Calculations on trigonal chromium nickel selenide (CrNiSe2) (space group No. 162) with r2SCAN (remark: not the ground state; doubtful) yield a near-Fermi-level density of states (DOS, window half-width ≈ 0.4 eV) of 0.612 states/eV per atom, a spin polarization near the Fermi level of -1.66 %, a C11 of 64.44 GPa, a C12 of 89.04 GPa, a C13 of 38.02 GPa and a C33 of 106.5 GPa.
With WC, we obtain for trigonal intermetallic CoPd2In2 (space group No. 156) a net magnetization of 0.3 Bohr magnetons per atom.
Calculations on monoclinic In3GaAs3Sb (space group No. 6) (+1.5% strain along [001], no Poisson relaxation) with HISS+SOC (remark: doubtful: the gap is so narrow that the bands may be crossed or inverted) yield a computed minimum direct band gap of 0.129 eV.
Calculations on monoclinic ordered CSi0.5Ge1.5 (space group No. 8) with PBEsol yield a near-Fermi-level density of states (DOS, window half-width ≈ 0.2 eV) of 0.183 states/eV per atom.
With PBEsol, we obtain for orthorhombic ScSO (space group No. 64) (remark: doubtful) an εs of 23.
Calculations on SnGe (space group F-43m) (+1.5% biaxial strain in the (001) plane) with LDA yield an average volume per atom of 28 Å^3/atom.
Calculations on InAl2N3 (space group P-3m1) (+1% uniaxial strain along [1-100]) with PBEsol yield an average volume per atom of 10 Å^3/atom.
As measured, Cs2TiCl6 (Fm-3m) has a density of 3.28 g/cm³ (298 K) and a = 10.24 Å (K2PtCl6 type (J1_1)). Calculations on cubic cesium titanium chloride (Cs2TiCl6) (space group No. 225) with r2SCAN yield a D_calc of 3.186 g/cc, a mean distance to the closest neighbouring atom of 2.644 Å, a lattice parameter a of 10.31 Å and a Ti-site bond length averaged over the 6 nearest neighbours of 2.356 Å.
Calculations on tetragonal W3TiCN3 (space group No. 99) with PBEsol yield an average volume per atom of 10 Å^3/atom.
Calculations on SbF3 (space group Ama2) with r²SCAN+D3(BJ) (remark: without LO-TO splitting) yield a highest-frequency Γ mode without LO–TO splitting of 576 cm-1.
Calculations on orthorhombic calcium oxide (CaO2) (space group No. 63) with LDA yield a computed minimum direct band gap of 2.850 eV.
Calculations on cubic ordered CoGa0.5Al0.5 (space group No. 225) with PBEsol+DMFT yield a maximum long-time d-shell magnetic moment in the paramagnetic phase of 0.179 μ_B, an instantaneous d-shell moment (maximum over sites) of 1.342 μ_B and a mass enhancement factor of 1.431.
With r2SCAN, we obtain for cubic intermetallic ScYAuAg (space group No. 216) a D_calc of 8.461 g/cc, a mean distance to the closest neighbouring atom of 3.035 Å, a lattice parameter a of 7.009 Å and a Sc-site bond length averaged over the 8 nearest neighbours of 3.035 Å.
Calculations on cubic CaTeF6 (space group No. 225) with BEEF-vdW (remark: doubtful: it includes the strain energy of another functional's geometry) yield a formation energy per atom of -2.9 eV per atom.
With rev-vdW-DF2, we obtain for triclinic ordered ZrS0.5Se1.5 (space group No. 2) a computed band gap of 0.4 eV.
Calculations on tetragonal intermetallic CoPt2Pd (space group No. 123) with HSE06 yield a net magnetization of 0.7 Bohr magnetons per atom.
Calculations on rhombohedral scandium lead tin oxide (Sc2PbSnO6) (space group No. 148) with PBEsol yield an εs of 20.
Calculations on monoclinic Rb2SiGeH6 (space group No. 6) with HSE06+BSE yield an EB of the lowest-lying direct exciton of 0.711 eV and an optical gap (lowest bright exciton) of 2.598 eV.
With r²SCAN+D3(BJ), we obtain for trigonal BaSrCd2O2S2 (space group No. 156) a formation energy per atom of -2.0 eV per atom.
With rVV10, we obtain for RbKLiP (space group P63mc) (remark: doubtful: it relaxed to a cell whose proportions differ from the given one's by over 8%) a computed minimum direct band gap of 0.220 eV.
With r2SCAN, we obtain for monoclinic RbCdClBr2 (space group No. 11) a lowest ω_opt(Γ) (< 0 if imaginary) of 38.70 cm-1, a direction-averaged optical dielectric constant of 3.037 and a long-wavelength index of refraction (isotropic average) of 1.743.
Calculations on tetragonal CuSc3N2S2 (space group No. 115) (constrained to the CuIn3N2S2 lattice) with MACE-MPA-0 (machine-learned potential) (remark: without LO-TO splitting) yield a highest-frequency Γ mode without LO–TO splitting of 506 cm-1.
With PBEsol, we obtain for trigonal cadmium mercury zinc telluride (Cd2HgZnTe4) (space group No. 156) (under +4.5% shear between [0001] and [11-20]) a lowest ω_opt(Γ) (< 0 if imaginary) of 19.32 cm-1.
When unstrained Ta3Au (Pm-3n) is measured, the volume is 17.78 Å³/atom (diffraction). Calculations on A15 Ta3Au (under biaxial strain of +0.5% in the (001) plane) with PBEsol yield an average volume per atom of 17 Å^3/atom.